Calculated properties

Crystal, Space group, System, observed, Method, Result
Hf5Sn2Te3Se9, Cm, -, -, hybrid DFT (HSE06), calculated E_g (direct) 0.40 eV
MgMo6S8, R-3, -, -, DFT (r2SCAN), total magnetic moment per atom 0.00 μ_B/atom
Ba2PbO4, P4_2/ncm, -, "Ba2PbO4 (I4/mmm): band gap 1.45 eV (powder, diffuse reflectance)", hybrid DFT (HSE06), calculated E_g (direct) 2.49 eV; calculated fundamental gap including spin–orbit effects 2.46 eV
scheelite EuAsO4, -, -, -, "the Hubbard-I limit (on PBEsol, with multiplets scaled to measurement)", E_CT (VB → 4f) 3.4 eV; Ln valence from DFT+Hubbard-I 3
Heusler YAu2In, Fm-3m, -, -, DFT (r2SCAN), formation energy from the elements -0.77 eV/atom
K2Si4S9, P1, -, -, DFT (r2SCAN), calculated band gap 2.30 eV
β-PbTeO3, -, -, "PbTeO3 (C2/c): volume 17.46 Å³/atom (295 K, diffraction)", DFT (r2SCAN), atomic volume 17.2 Å³/atom
Cu2GaAlS4, I-4, -, -, r2SCAN+rVV10, formation energy from the elements -0.84 eV/atom
LiMnPd2O6, C2/m, -, -, r2SCAN+U, formation energy from the elements -1.19 eV/atom
CsAgAs2O6, P1, -, -, DFT (r2SCAN), formation energy from the elements -1.29 eV/atom
cubic K2LiAlF6, Fm-3m, -, -, PBE0, total magnetic moment per atom 0.00 μ_B/atom
Ir2SiS3, P2_1, -, -, DFT (r2SCAN), formation energy from the elements -0.61 eV/atom
AcPtP, P63/mmc, -, -, hybrid DFT (HSE06), total magnetic moment per atom 0.00 μ_B/atom
Ca2Tb3AlSi2, Cmcm, -, -, "the learned potential PET-OMat, at its own relaxed structure and not DFT's", "MLIP-relaxed volume 26.61 Å³/atom; E_f (MLIP energies, MLIP-relaxed geometries) -0.426 eV/atom; formation energy with respect to competing phases, with relaxations and energies from the same ML interatomic potential 102 meV atom⁻¹"
LuNiP, I4_1md, -, -, DFT (r2SCAN), elastic shear modulus 71 GPa; Young's modulus E 183 GPa
ZnBeSe2, I-42d, -, -, DD-r2SCANH with spin-orbit coupling, E_g^dir − E_g (DD-r2SCANH) 0.00 eV
Na2TiN2, I-42d, -, -, hybrid DFT (HSE06), total magnetic moment per atom 0.00 μ_B/atom
NbC, P63/mmc, -, "NbC (Fm-3m): shear modulus 167 GPa (average shear modulus), Young's modulus 580 GPa", DFT (r2SCAN), elastic shear modulus 203 GPa; Young's modulus E 498 GPa
Cs2AgMnCl6, P4/mmm, -, -, r2SCAN+U+rVV10, calculated band gap 0.00 eV
YZrSn, Pnma, no spin, -, DFT (r2SCAN), ρ 6.28 g cm⁻³; cohesion energy 4.94 eV/atom; D(E_F) 1.53 per eV per atom
MnAsO4, I4_1md, -, -, r2SCAN+rVV10, ρ 5.53 g cm⁻³; energy relative to competing phases 65 meV atom⁻¹; cohesion energy 4.63 eV/atom; D(E_F) 0.15 per eV per atom
NaBF4, I-4, -, -, DFT (PBE), total magnetic moment per atom 0.00 μ_B/atom
ZrMn2Co2P2, Pnnm, -, -, DFT (r2SCAN), formation energy from the elements -0.72 eV/atom
SrAgO2, P4/mmm, -, -, r2SCANh, formation energy from the elements -1.61 eV/atom